formula  symmetry  case  method  remark  result  experiment
Ga4Te2SeS  P3m1  Ge substituting for Ga (site 1 of 4), 1 in 16  DFT-LDA  doubtful: it includes the strain energy of another functional's geometry  substitution energy 1.08 eV  -
Si₃CGe₂  P3m1  (112̄0) face, t_film = 3.6 Å  PET-MAD-S 1.6 (machine-learned potential)  -  specific surface energy 0.64 J/m²  -
SnGeSi₄  C222₁  -  DFT-LDA  doubtful: it relaxed to a cell whose proportions differ from the given one's by over 8%  hole effective mass m_h* harmonically averaged over directions 0.160 m_e; E_mix (ref. GeSi₂ and SnSi₂, both I4̄m2) 5.200 meV/atom  -
MoTiN  I4̄m2  (100) face, t_film = 4.2 Å  MACE-MPA-0 (machine-learned potential)  -  specific surface energy 1.92 J/m²  -
Ga₄N₃P  P3m1  neutral v_N center (site 2 of 3), 32 atoms per supercell  DFT (PBE)  -  mean radial displacement of the defect's first coordination shell (positive outward) -0.061 Å; largest atomic shift in the host crystal 0.224 Å  -
NiCoFeMn  Pmm2  -  PET-OMat-S (machine-learned potential)  -  heat of formation 0.02 eV per atom  -
Al3NPAs  P3m1  (11-20) surface, 7.3 Å film  SCAN  -  electron affinity (EA) 3.82 eV  -
ZrBaTe₆  Amm2  sheet, layer count 1  PBE+D3(BJ)  -  calculated E_g 0.00 eV  -
CaF₂  Pnma  -  DFT (PBE)  -  heat of formation -3.88 eV per atom  CaF2 (Fm-3m): formation enthalpy = -1219.6 kJ/mol
wurtzite AlSb  -  (101̄0) face, t_film = 7.5 Å  DFT (PBEsol)  -  ionization potential 4.94 eV  AlSb (F-43m): ionisation energy = 5.2 eV
TiO₂  P6₂22  (101̄1) face, t_film = 7.8 Å  DFT (PBEsol)  -  mean nearest-neighbour (NN) spacing 1.804 Å; extent of the slab's atomic coordinates along the surface normal 5.201 Å; shortest interatomic distance 1.791 Å  -
ScYGeSiO₇  P1  -  SevenNet-0+D3(BJ) (machine-learned potential)  -  G_Hill 49.48 GPa; Young's modulus (Voigt–Reuss–Hill average) 131.4 GPa; highest phonon frequency at q = 0 for the cell used in the calculation 941.0 cm⁻¹; E_mix (ref. Y₂GeSiO₇ and Sc₂GeSiO₇, both Cm) -5.540 meV/atom; Voigt-Reuss-Hill Poisson ratio ν_VRH 0.328; longitudinal wave speed c_L in a polycrystal 6.866 km s⁻¹  -
MnNaP  P4/nmm  -  DFT (PBEsol)  -  lattice parameter a 3.707 Å; lattice constant c 7.024 Å; density ρ 3.747 g/cm3; mean nearest-neighbour (NN) spacing 2.471 Å; shortest interatomic distance 2.268 Å  MnNaP (Cu2Sb type, P4/nmm): density = 3.13 g/cm³ (measured density)
GeSiCSn  P4̄m2  -  DFT (PBE)  -  lattice parameter a 3.697 Å; lattice constant c 10.95 Å  -
Si₆Sn₃Ge₂C  P3  -  r2SCAN meta-GGA  -  G_Hill 56.32 GPa; Young's modulus (Voigt–Reuss–Hill average) 137.6 GPa; highest phonon frequency at q = 0 for the cell used in the calculation 647.5 cm⁻¹; E_mix (ref. Si₂SnGe and Si₂SnC, both P31m) 31.90 meV/atom; Voigt-Reuss-Hill Poisson ratio ν_VRH 0.221; longitudinal wave speed c_L in a polycrystal 6.004 km s⁻¹  -
Ga₃Ti  Pm3̄m  (111) face, t_film = 6.8 Å  r2SCAN meta-GGA  -  workfunction 4.50 eV  -
Zr₃SiO₈  Cmmm  -  HSE06@PBE  -  calculated width of the largest electronic gap close to E_F 4.415 eV; calculated electronic gap between occupied and empty levels 4.415 eV  -
Li2VAlO4  Pmmn  (100) surface, 8.1 Å film  r2SCAN+D3(BJ)-ATM  doubtful: it includes the strain energy of another functional's geometry  specific surface energy 0.90 J/m²  -
epsilon-Sn₂Au  -  Ga_Sn center (site 1 of 2), 1 out of 16  DFT (PBEsol)  -  lattice parameter a 6.885 Å; lattice constant b 7.023 Å; lattice constant c 11.76 Å; doped-site bond distance d_avg, averaged over the 4 nearest neighbours 2.702 Å; lattice volume change on a per-atom basis -1.326 %  -
AlCo  R3̄m  -  DFT (PBEsol)  -  lattice parameter a 2.684 Å; lattice constant c 11.57 Å; density ρ 5.932 g/cm3; mean nearest-neighbour (NN) spacing 2.473 Å; shortest interatomic distance 2.473 Å  AlCo (B2, Pm-3m): density = 6.14 g/cm³ (from lattice parameters)
Pb₂SSe  Pmmm  +0.75% biaxial strain in the (100) plane ({110} of the parent cubic lattice)  B3LYP  -  calculated width of the largest electronic gap close to E_F 1.067 eV; calculated electronic gap between occupied and empty levels 1.067 eV  unstrained PbS0.5Se0.5 (alloy, Fm-3m): band gap = 0.33 eV (300 K)
SnSb2Se2Te2  R3m  -  SevenNet-l3i5+D3(BJ) (machine-learned potential)  without LO-TO splitting  top zone-centre optical mode 184 cm⁻¹  -
HfO2  P42/nmc  (100) surface, 5.4 Å film  DFT-LDA  -  electron affinity (EA) 2.46 eV  HfO2 (phase not stated): electron affinity = 2.7 eV
ZnMg  P6₃/mmc  neutral v_Zn center, supercell size: 36 atoms, chemical potential limit: Zn-rich  DFT (PBEsol)  -  ΔE_f 0.44 eV  -
zabuyelite (Li₂CO₃)  C2/c  (001) face, t_film = 8.7 Å  PBE0@PBE  -  ionization potential 7.89 eV  -
CdMnPI  P3m1  (112̄0) face, t_film = 5.9 Å  DFT (PBE)  doubtful: the cells may differ in a second way, such as a distortion that only some of them made, so their differences needn't come from the stated change  magnetic moment 0.75 μB/atom  -
Mo₂S₂SeTe  Pm  sheet, 2-layer slab  DFT (PBE)  -  hole effective mass m_h* harmonically averaged over directions 1.995 m_e  -
Pt₂LaSi₂  P4/nmm  -  r2SCAN meta-GGA  -  density of electronic states g(E) within roughly 0.2 eV on either side of the Fermi level 0.468 states/eV per atom  -
CaSrF₄  P4/mmm  Bi_Ca center, 1 out of 4  HSE06@PBE  -  calculated width of the largest electronic gap close to E_F 5.150 eV; calculated electronic gap between occupied and empty levels 1.763 eV; net spin magnetic moment per cell 1 Bohr magnetons; largest local spin magnetic moment μ_spin 0.326 Bohr magnetons  -
SnSiO₄  C222₁  -  PBE0@PBE  -  calculated E_g^dir 5.529 eV  -
WMoS₄  C2/m  sheet, layer count 1  DFT (PBE)  -  calculated E_g^dir 1.799 eV  bulk Mo0.5W0.5S2 (alloy, P63/mmc): smallest direct gap = 1.86 eV (300 K, A exciton transition energy, exciton binding not added)
Sc4Au4SnGe3  P-43m  -  PET-OMat-S (machine-learned potential)  -  isotropic aggregate V_S 2.057 km s⁻¹; Θ_D (elastic) 247.6 K  -